Simulation summary

Calculations on Sn₆SiO₈ (P6₃mc, No. 186) with DFT-r2SCAN yield an E_form of -1.68 eV atom⁻¹.
With DFT-r2SCAN, we obtain for Sr₂P₆O₁₇ (P2₁, No. 4) an E_form of -2.57 eV atom⁻¹.
When RuGa (Pm-3m) is measured, the formation enthalpy is -70.8 kJ/mol, or -0.3669 eV/atom (powder, high-temperature direct synthesis calorimetry). With DFT-r2SCAN, we obtain for B2 RuGa (Pm-3m) an E_form of -0.33 eV atom⁻¹.
Calculations on ordered Cd₀.₂₅Zn₀.₇₅S (P4̄3m, No. 215) with DFT-r2SCAN yield an E_form of -0.92 eV atom⁻¹.
Calculations on BaCaRhGa (R3m, No. 160) with r2SCAN+rVV10 yield an E_form of -0.48 eV atom⁻¹.
Calculations on a random substitutional alloy of Sr₂V₀.₂₆₇Fe₀.₇₃₃O₄ (I4/mmm, No. 139) with r2SCAN+U yield an E_form of -2.67 eV atom⁻¹.
Measurements on BaSi2O5 (Pnma) find a formation enthalpy of -609 kcal/mol, or -3.301 eV/atom (298 K). Calculations on low-BaSi₂O₅ with DFT-r2SCAN yield an E_form of -3.17 eV atom⁻¹.
Calculations on a random alloy of LuV0.5P0.5O4 (I41/amd) with DFT-r2SCAN yield an E_form of -3.25 eV atom⁻¹.
Calculations on a random alloy of Bi3.571Sb0.429GeTe7 (P-3m1) with r2SCAN+rVV10 yield an E_form of -0.21 eV atom⁻¹.
Calculations on Nb₂SnC MAX phase (P6₃/mmc, No. 194) with DFT-r2SCAN yield an E_form of -0.49 eV atom⁻¹.
Calculations on Zr2Nb2C3 (C2/m) with DFT-r2SCAN yield an E_form of -0.84 eV atom⁻¹.
With r2SCAN+rVV10, we obtain for a random substitutional alloy of Hf₀.₃₅₉W₀.₆₄₁S₂ (R3m, No. 160) (remark: The semilocal gap was 0.06 eV narrower at other k-points than at the end members' valleys, so the gap is too wide by about that) an E_form of -1.07 eV atom⁻¹.
With r2SCAN+rVV10, we obtain for PaO2Br (Cmcm) an E_form of -3.25 eV atom⁻¹.
Calculations on a random alloy of Hf0.5Y0.5IrGe (Pnma) with DFT-r2SCAN yield an E_form of -0.94 eV atom⁻¹.
Calculations on ZrNi₂Si₂ (I4/mmm, No. 139) with DFT-r2SCAN yield an E_form of -0.84 eV atom⁻¹.
With DFT-r2SCAN, we obtain for Hf₂TiN₂ (C2/m, No. 12) an E_form of -1.61 eV atom⁻¹.
With r2SCAN+rVV10, we obtain for ZnIn₂S₄ (R3m, No. 160) an E_form of -0.76 eV atom⁻¹.
With r2SCAN+rVV10, we obtain for a random substitutional alloy of SnTe₀.₇₅Se₀.₂₅ (Pnma, No. 62) an E_form of -0.31 eV atom⁻¹.
Calculations on Cs₂NaAlP₂ (Ibam, No. 72) with r2SCAN+rVV10 yield an E_form of -0.72 eV atom⁻¹.
With DFT-r2SCAN, we obtain for a random substitutional alloy of Mo₀.₂₆₇W₀.₇₃₃C (P6̄m2, No. 187) an E_form of -0.17 eV atom⁻¹.
With DFT-r2SCAN, we obtain for a random alloy of GaP0.255As0.745 (F-43m) an E_form of -0.47 eV atom⁻¹.
With DFT-r2SCAN, we obtain for Heusler Pd₂MnGe (Fm3̄m, No. 225) an E_form of -0.42 eV atom⁻¹.
Calculations on BaCr(PO4)2 (C2/m) with DFT-r2SCAN yield an E_form of -2.63 eV atom⁻¹.
Calculations on a random substitutional alloy of Si₀.₀₃₁C₀.₉₆₉ (Fd3̄m, No. 227) with DFT-r2SCAN yield an E_form of 0.23 eV atom⁻¹.